DFT results

In experiments on SrFe2As2 (I4/mmm), a = 3.924, c = 12.364 Å (diffraction). Calculations on SrFe2As2 (Sr-122) (I4/mmm) with rev-vdW-DF2 yield a lattice constant a of 3.905 Å and a lattice constant c of 12.040 Å.